Simulation summary

In3Ga2Te3Se2 (C2/m), substitutional bromine impurity at the selenium site (Br_Se), Br doping level: 16.7% by DFT (PBE) => density of states within about 0.4 eV of the Fermi level 0.441 states/eV per atom
Ti4CN (Cmmm), (100) facet, 14.1 Å slab by r2SCAN meta-GGA => work function 3.6 eV
sodium cuprate(III) (NaCuO2) (C2/m), substitutional silver impurity at the copper site (Ag_Cu), sublattice concentration 1/6 by DFT (PBE) => lattice constant a 6.653 Å, lattice constant b 2.823 Å, lattice constant c 6.158 Å, mean distance from the doped site to its 4 nearest neighbours 2.005 Å, change in volume per atom 2.271 %
open-framework silicon (Si24), neutral silicon self-interstitial (Si_i), simulation box of 36 atoms by optB86b-vdW (remark: doubtful) => net spin moment of the cell 0.177 μB, largest spin moment on one atom 0.024 μB
LuRuB4 (Pbam), (010) surface, 11.4 Å film by DFT (PBE) => surface energy 2.9 J/m²
GeSi5 (Imm2) by r2SCAN meta-GGA (remark: doubtful: it includes the strain energy of another functional's geometry) => formation energy 0.0 eV per atom
TiMoS3Se (P3m1), neutral selenium vacancy (V_Se), 24-atom cell, chemical potentials of the pure elements by PBE+D3(BJ) => formation energy 1.3 eV
SrTe, (110) film, about 9 Å thick, with Ba for the outermost Sr by DFT (PBEsol) => ionization potential 3.9 eV
MgHgSeTe (P3m1), (11-20) facet, 6.7 Å slab by DFT (PBEsol) => electron affinity 4.2 eV
AgAu3Cd4Sb4 (P-43m) by PET-OMAD-S (machine-learned potential) => shear modulus (Hill average) 12.28 GPa, Young's modulus (Hill average) 34.95 GPa, highest zone-centre vibration of the computed cell 147.4 cm⁻¹, Poisson's ratio (Hill average) 0.423, longitudinal speed of sound in a polycrystal 3.093 km/s, transverse speed of sound in a polycrystal 1.128 km/s
La2BiO2 (I4/mmm), (101) facet, 3.9 Å slab by DFT (PBEsol) => surface energy 0.8 J/m²
TaMo3S8 (Pmm2), neutral sulfur vacancy (V_S) (site 1 of 4), 24-atom cell, chemical potentials of the pure elements by r2SCAN+D3(BJ) => formation energy 3.5 eV
KMgZn3AsO3 (Amm2) by WC (remark: doubtful) => hole mass (harmonic mean over directions) 0.549 m_e
W2Mo2Ge3Si5 (Pm), neutral molybdenum vacancy (V_Mo) (next to 5 Ge and 5 Si), simulation box of 24 atoms by r2SCAN meta-GGA => density of states within about 0.4 eV of the Fermi level 0.143 states/eV per atom
HfTiS4 (P2/m) by r2SCAN meta-GGA (remark: doubtful) => mean electron effective mass 0.61 electron masses
phenacite-type germanium(IV) nitride, (0001) facet, 4.6 Å slab by PBE0@PBE => electron affinity 5.0 eV
ThWB4 (Cmmm), substitutional iron impurity at the tungsten site (Fe_W), sublattice concentration 1/4 by r2SCAN meta-GGA => density of states within about 0.4 eV of the Fermi level 0.240 states/eV per atom, spin polarisation near the Fermi level -2.03 %, net spin moment of the cell 3.676 μB, largest spin moment on one atom 2.742 μB
MoSSe (Cm), 2D form, 2 ML by DFT-LDA (remark: doubtful) => ionization potential 5.0 eV
CoIrNi2Si4 (P21/m) by PET-OMat-S (machine-learned potential) => volume 13 Å³ per atom
In6Te3Se2S (Cm), sheet, 1 layer by PET-OMat-S+D3(BJ) (machine-learned potential) => formation energy -0.3 eV per atom
NaSnP (Cmc21), substitutional germanium impurity at the phosphorus site (Ge_P), at a (10-10) biaxial strain of +1% (ordered structure's axes), site fraction 1/8 by MACE-MPA-0 (machine-learned potential) => substitution energy 0.7 eV
PdPtS2 (Pmm2) by DFT (PBEsol) => lowest optical phonon at the zone centre (negative if imaginary) 38.31 cm⁻¹
CoRu (R-3m), (11-20) facet, 5.2 Å slab by DFT-LDA (remark: doubtful: it includes the strain energy of another functional's geometry) => surface energy 3.4 J/m²
rock-salt lead(II) selenide, substitutional sulfur impurity at the selenium site (S_Se), sublattice concentration 1/16 by r2SCAN meta-GGA => lattice constant a 6.170 Å, mean distance from the doped site to its 6 nearest neighbours 3.038 Å, change in volume per atom -0.589 %
eta2-AlCu (C2/m), (100) surface, 10.9 Å film by r2SCAN meta-GGA => calculated band gap 0.0 eV [experiment: bulk AlCu (C2/m): band gap 0 eV (metallic, no gap)]
Al2Ga2P3As (Amm2) by GFN1-xTB (tight binding) => energy of mixing from Ga4P3As and Al4P3As in the Amm2 structure -43.20 meV/atom
MoSeTe, 2D form by WC => calculated band gap 1.3 eV
NbMoSe4 (P-6m2), neutral oxygen interstitial defect (O_i), 24-atom cell, chemical potentials of the pure elements by PBE+D3(BJ) => formation energy -0.7 eV
In3GaN4 (P-42m), substitutional lead impurity at the indium site (Pb_In) (site 2 of 2), 16.7% Pb doping, +0.75% biaxial strain in the (001) plane by DFT (PBE) => calculated gap between filled and empty levels 0.000 eV
sodium lutetium sulfide (NaLuS2) (R-3m), substitutional nitrogen impurity at the sulfur site (N_S), sublattice concentration 1/14 by r2SCAN meta-GGA => substitution energy 3.8 eV
diamond-cubic germanium (Fd-3m) by PBE+D3 => volume 24 Å³ per atom [experiment: volume 22.64 Å³/atom (298 K, diffraction)]
Nb2CN (R-3m), (11-20) facet, 4.7 Å slab by DFT (PBE) => work function 4.0 eV